Simulation summary

Compound; Space group; Case; Theory; Remark; Theoretical bandgap [eV]; measured
Ti-In compound Ti3In5; Pmmm; -; HSE06; -; 0.00; -
sodium yttrium indium bromide (NaYIn2Br6); R3; -; HSE06; -; 4.34; -
CdZn3S3Te; P3m1; uniaxial ε_[1-100] = +1.5%, ε_⊥ = 0; HSE06; -; 1.10; -
BaAg2Ga3; P6/mmm; on the lattice of BaAg2Sn3; LDA; -; 0.00; -
Nb-Pt compound NbPt; P2/m; -; PBEsol; -; 0.00; NbPt (phase not stated): band gap 0 eV (a metal, no gap)
La-Y-Ag compound LaYAg2; P4/mmm; -; LDA; -; 0.00; -
Ge5SSeTe3; Cm; -; HISS+SOC; -; 0.64; -
Ti8FeRuPd2; I4/mmm; -; HSE06; -; 0.00; -
HfTiP; P-62m; -; HSE12; -; 0.00; -
RbAgZnSe2; Cmme; -; HSE06; -; 2.49; -
BeCN2; I-4m2; under an applied pressure of 10 GPa; evGW0@PBEsol; -; 6.14; -
Cd-Sc-Ag compound CdSc2Ag; P4/mmm; -; HSE06; -; 0.00; -
lanthanum ruthenium phosphide (La2RuP); Amm2; -; HSEsol; -; 0.00; -
CaPb4Se3S2; Cm; -; r²SCAN; -; 1.32; -
scandium cobalt iridium boride (ScCoIr2B2); Cccm; +1% (010) biaxial strain; HSE03; -; 0.00; -
zinc cadmium telluride (Zn2CdTe3); Cmc21; -; PBEsol; -; 1.04; -
MnFe2Ni; I4/mmm; -; r²SCAN; doubtful: it relaxed to a cell whose proportions differ from the given one's by over 8%; 0.00; -
YNaSTe; R3m; -; r²SCAN; -; 1.60; -
Pb3Sn2S2Se3; R3m; -1% (11-20) biaxial strain; HISS+SOC; -; 0.42; -
CsAcTeSe; R3m; -; HSEsol; -; 2.67; -
tantalum aluminum fluoride (TaAl2F8); C2/m; -; HSE06; doubtful: a missing or small moment may come from starting with too little spin, or none; 0.00; -
TiTaWAl; P4mm; -; rev-vdW-DF2; -; 0.00; -
CrMo4; R-3m; -; MGGAC; -; 0.00; -
KSrCO3F; P-6m2; -1% (0001) biaxial strain; LDA; -; 4.28; unstrained KSrCO3F (P-6m2): optical gap 6.36 eV (single crystal, UV transmission cut-off wavelength)
Al-Ru compound Al2Ru; P4/mmm; -; HSE06; -; 0.00; Al2Ru (Fddd): band gap 0.3 eV (polycrystal, 95% dense, Arrhenius fit of resistivity above 500 K)
Ga4AlAsP4; R3m; -; HSE06; -; 1.98; -
Tl2In2BrCl5; P1; -; GW (G0W0 from r2SCAN); -; 3.32; -
BaMg2As2O8; R-3; under an applied pressure of 1.5 GPa; DD-r2SCANH; -; 7.68; -
lithium cadmium iodide (Li2CdI4); P-42m; (001) plane strained biaxially by +2.4%, remaining dimensions unchanged; r2SCAN+D3(BJ)-ATM; -; 3.10; -
zinc tantalum nitride (ZnTaN2); I41/amd; constrained to the MgTaN2 lattice; HSE06; -; 0.00; -
RbMgZnBO3Br2; R3; -; HSE06; -; 5.50; -
CaC2-type barium peroxide; -; -; DSH; -; 5.47; -